First-principles data

Task: estimate the PET-OMAD-S (machine-learned potential) result for AlInSb2 (P3m1) (remark: without LO-TO splitting).
Answer: highest-frequency Γ mode without LO–TO splitting 296 1/cm

Task: estimate the GGA-PBEsol result for VMnAl (I4mm).
Answer: single-crystal elastic constant C13 125.5 GPa, single-crystal elastic constant C33 285.6 GPa, single-crystal elastic constant C44 87.37 GPa, Poisson's ratio νH in the Hill approximation 0.279, polycrystalline longitudinal sound velocity 7.377 km/s and polycrystalline shear wave velocity 4.082 km/s

Task: estimate the r²SCAN result for Zn4ScCa (Pmmm) (+2% equibiaxial strain in (001), other strain components zero).
Answer: DOS within ~0.2 eV of EF 0.541 states/eV per atom, strain energy 6.896 meV atom⁻¹ and average of the two in-plane principal stresses (tension taken as positive) 2.783 GPa

Task: estimate the r²SCAN result for In2Al2PAsSb2 (Cm) (-1.5% [100] uniaxial strain, lateral dimensions fixed).
Answer: min. optical phonon freq. at Γ (imag. as negative) 37.59 1/cm

Q: What does GGA-PBEsol give for BiScO3 (Cc) (-3% biaxial strain parallel to (001))?
A: The calculated band-gap energy is 2.6 eV.

Task: estimate the B3PW91 result for AlTlS2 (I-4m2) (lattice parameters set to KAlS2 values).
Answer: calculated lowest direct bandgap 3.376 eV

Q: What does PET-MAD-S 1.6 (machine-learned potential) give for GaNaS2 (P-3m1)?
A: The V/N is 19 Å³/atom.

Q: What does B3LYP+SOC give for SrHOI (P63mc) (at 6 GPa)?
A: The calculated lowest direct bandgap is 5.139 eV.

Task: estimate the SCAN+rVV10 result for In2P2S2Te3Se3 (P1).
Answer: directionally averaged hole effective mass (harmonic mean) 0.675 m_e

Task: estimate the r²SCAN result for Ga3Rh4Y2BC2 (Amm2).
Answer: formation energy per atom -0.4 eV/atom

Q: What does rev-vdW-DF2 give for ZrSSe (P3m1) (+2% biaxial strain parallel to (0001))?
A: The strain energy is 7.982 meV atom⁻¹ and the average of the two in-plane principal stresses (tension taken as positive) is 2.631 GPa.

Task: estimate the LDA (VWN) result for AlAg2Pd2 (Fmmm).
Answer: calculated band-gap energy 0.0 eV

Q: What does GGA-PBEsol give for Mg3Sr5Ge4 (P-43m) (remark: doubtful)?
A: The average ε∞ is 14.83 and the directionally averaged long-wavelength refractive index is 3.850.

Task: estimate the SevenNet-l3i5 (machine-learned potential) result for RhIrScSi2 (I-4m2).
Answer: V/N 16 Å³/atom

Q: What does MACE-MPA-0 (machine-learned potential) give for LaRuRh2B (P4/mmm)?
A: The single-crystal elastic constant C44 is 51.99 GPa, the Poisson's ratio νH in the Hill approximation is 0.331, the polycrystalline longitudinal sound velocity is 4.910 km/s, the polycrystalline shear wave velocity is 2.470 km/s and the θD^el is 329.8 K.

Q: What does LDA give for TiAs (P6_3/mmc) (+4.5% uniaxial strain parallel to [11-20])?
A: The V/N is 17 Å³/atom.

Task: estimate the SevenNet-l3i5 (machine-learned potential) result for D022 Pd3Ta (I4/mmm).
Answer: V/N 16 Å³/atom
In experiments on it, the volume is 15.01 Å³/atom (diffraction).

Q: What does GGA-PBEsol give for In5Ga2As3Sb4 (R3m)?
A: The single-crystal elastic constant C44 is 21.54 GPa, the Poisson's ratio νH in the Hill approximation is 0.293, the HV (empirical estimate) is 3.550 GPa, the polycrystalline longitudinal sound velocity is 3.784 km/s, the polycrystalline shear wave velocity is 2.048 km/s and the θD^el is 218.6 K.

Task: estimate the LDA result for Sc2SnSe4 (Fd-3m).
Answer: V/N 26 Å³/atom

Task: estimate the LDA result for CsBrF (I4/mmm).
Answer: formation energy per atom -2.1 eV/atom

Task: estimate the GGA-PBEsol result for CuPd2V (I4/mmm).
Answer: cell parameter a 3.799 Å, length of lattice vector c 7.389 Å, density 10.19 g/cm^3 and avg. NN distance rNN 2.650 Å

Task: estimate the r²SCAN result for RuAlCl6 (R-3m) (+2% uniaxial strain along [0001], other dimensions held) (remark: not the ground state; doubtful: the run may have ended in a false, metastable or unconverged electronic or spin state).
Answer: calculated band-gap energy 0.0 eV

Task: estimate the r2SCAN+SOC result for In2MgSeSTe2 (P1).
Answer: calculated lowest direct bandgap 1.471 eV

Q: What does HSE06 give for wurtzite MgSe (remark: without LO-TO splitting)?
A: The highest-frequency Γ mode without LO–TO splitting is 293 1/cm.

Task: estimate the G0W0+BSE result for TiSi2O6 (C2).
Answer: Eb^exc of the direct-exciton ground state 2.238 eV, energy of the first bright exciton 5.994 eV and BSE refractive index at 589 nm 1.665

Task: estimate the HSE06 result for Sn2Cd2Sr (I4/mmm).
Answer: DOS within ~0.2 eV of EF 0.356 states/eV per atom

Q: What does r2SCAN+D3(BJ) give for ε-InSe (P-6m2) (+0.5% uniaxial strain along [11-20]) (remark: without LO-TO splitting)?
A: The highest-frequency Γ mode without LO–TO splitting is 228 1/cm.
In the lab, unstrained InSe (P-6m2) shows a highest zone-centre phonon of 226 cm⁻¹ (Raman scattering).

Task: estimate the AM05 result for zinc-blende CdS.
Answer: V/N 25 Å³/atom
In experiments on CdS (F-43m), the volume is 24.81 Å³/atom (diffraction).

Task: estimate the HSE12s result for SnCo2Mn (Fm-3m) (+3.38% shear deformation between [110] and [001]).
Answer: total magnetic moment per atom 2.0 μB/atom
In experiments on unstrained SnCo2Mn (Fm-3m), the saturation moment per atom is 1.24 μB (low temperature compared to Tc, SQUID magnetometry).

Q: What does MACE-MPA-0 (machine-learned potential) give for Cu3CaB (P-6m2) (remark: without LO-TO splitting)?
A: The highest-frequency Γ mode without LO–TO splitting is 336 1/cm.

Q: What does WC give for MgBa5S6 (C2/m) (remark: doubtful: it includes the strain energy of another functional's geometry)?
A: The formation energy per atom is -1.9 eV/atom.

Task: estimate the GGA-PBEsol result for YAgMgCa (F-43m).
Answer: formation energy per atom -0.1 eV/atom